Computed values

[r2SCAN] Tl2Pt2O7 pyrochlore, no spin: volume = 12 Å³ per atom
[r2SCAN] MgCdZn2S4 in I-42m: volume = 22 Å³ per atom
[r2SCAN] Ti4Ni2O in Fd-3m: volume = 13 Å³ per atom [observed: volume = 12.98 Å³/atom (diffraction)]
[r2SCANh] Zn16Hf7VO32 in C2/m: volume = 12 Å³ per atom
[HSE06+D3] wurtzite-stannite Cu2ZnGeS4: volume = 18 Å³ per atom
[r2SCAN] L12 Ni3Pt in Pm-3m: volume = 12 Å³ per atom
[r2SCAN] HfNb2C2N in Immm: volume = 11 Å³ per atom
[r2SCAN] pyrite-type FeSe2: volume = 16 Å³ per atom [observed: FeSe2 (Pnnm): volume = 16.58 Å³/atom (diffraction)]